First-principles data

Q: What does Stillinger-Weber (force field) give for ZnS in P3m1 (+2.4% biaxial strain in the (0001) plane)?
A: The average volume per atom is 20.2 Å³/atom.
Experimentally, unstrained ZnS (8-layer polytype, P63mc) has a volume of 19.71 Å³/atom (diffraction).

Q: What does PBEsol give for ZrScN₂ in P4/mmm, no. 123 (-1% strain applied along the [110] axis) (remark: without LO-TO splitting)?
A: The highest optical phonon frequency at Γ is 538 cm^-1.

Q: What does HSE06 give for ZrNiF₆ in Fm3̄m, no. 225?
A: The average volume per atom is 16.1 Å³/atom.

Task: estimate the HSE12s result for TaTiSb in P4/nmm.
Answer: average volume per atom 18.5 Å³/atom